DFT results

trigonal TaMo2SiC4 (P3m1, no. 156); optB86b-vdW; density of states within about 0.2 eV of the Fermi energy 0.127 states/eV per atom
SiSe2F5 (C2/m); r²SCAN+SOC; density of states within about 0.2 eV of the Fermi energy 0.111 states/eV per atom
orthorhombic RuPtO4 (ruthenium platinum oxide) (Cmmm, no. 65), at 2 GPa; HSE06 (remark: doubtful: the run may have ended in a false, metastable or unconverged electronic or spin state); density of states within about 0.2 eV of the Fermi energy 0.213 states/eV per atom
tetragonal SrGaN (strontium gallium nitride) (P4/nmm, no. 129), uniaxial [100] strain of -3%; mBEEF; density of states within about 0.2 eV of the Fermi energy 0.169 states/eV per atom; strain energy per atom 3.748 meV/atom; uniaxial stress σ (positive in tension) -2.218 GPa
orthorhombic Pt-Ag-Ti-Cu compound Pt4AgTiCu4 (Pmmm, no. 47), -4.5% biaxial strain parallel to (100); r2SCAN; density of states within about 0.2 eV of the Fermi energy 0.367 states/eV per atom; strain energy per atom 37.87 meV/atom; average in-plane normal stress (+ tensile, − compressive) -9.390 GPa
orthorhombic BaAu2PbTe4 (barium gold lead telluride) (I222, no. 23), in the BaAu2GeTe4 lattice; r²SCAN+SOC; density of states within about 0.2 eV of the Fermi energy 0.131 states/eV per atom
TiMoCN (Pmm2); HSE06; density of states within about 0.2 eV of the Fermi energy 0.424 states/eV per atom; average Fermi velocity 3.266 10⁵ m/s
tetragonal Zr-In-Zn compound Zr2InZn (P4/mmm, no. 123); LDA; density of states within about 0.2 eV of the Fermi energy 0.805 states/eV per atom; average Fermi velocity 3.055 10⁵ m/s
tetragonal Ir3Si2Al (P4/mmm, no. 123); PBEsol; density of states within about 0.2 eV of the Fermi energy 0.255 states/eV per atom; shear modulus (VRH average) 91.49 GPa; polycrystalline Young's modulus (Hill) 245.4 GPa; C11 503.6 GPa; C12 78.61 GPa; C13 188.3 GPa
tetragonal MnSb2 (manganese antimonide) (I4/mcm, no. 140); PBEsol+SOC; density of states within about 0.2 eV of the Fermi energy 0.536 states/eV per atom; largest local spin magnetic moment μ_spin 3.240 μ_B; highest atom-resolved orbital moment m_L in absolute value 0.039 μ_B; vs observed: MnSb2 (Pnnm): ordered moment 2.7 μB (for Mn, 4 K, powder neutron diffraction)
rhombohedral Ba-Ru-Sn compound BaRu2Sn (R-3m, no. 166); PBEsol+SOC; density of states within about 0.2 eV of the Fermi energy 0.951 states/eV per atom; largest local spin magnetic moment μ_spin 0.485 μ_B; highest atom-resolved orbital moment m_L in absolute value 0.006 μ_B
rhombohedral La-Ag-Ga compound LaAgGa2 (R-3m, no. 166); LAK; density of states within about 0.2 eV of the Fermi energy 0.396 states/eV per atom; average Fermi velocity 6.238 10⁵ m/s
tetragonal Rb2WOCl5 (I4mm, no. 107), uniaxial [001] strain of +1.5%; PBEsol; density of states within about 0.2 eV of the Fermi energy 0.406 states/eV per atom; strain energy per atom 0.244 meV/atom; uniaxial stress σ (positive in tension) 0.226 GPa
MoRu2Co (P4/mmm); LDA; density of states within about 0.2 eV of the Fermi energy 0.864 states/eV per atom; average Fermi velocity 4.250 10⁵ m/s
tetragonal Pt-Pd-Cu compound PtPdCu6 (P4/mmm, no. 123), in the PtNiCu6 lattice; PBEsol; density of states within about 0.2 eV of the Fermi energy 0.419 states/eV per atom
orthorhombic Ti-Ir-Al compound TiIrAl4 (Cmmm, no. 65); HISS+SOC; density of states within about 0.2 eV of the Fermi energy 0.206 states/eV per atom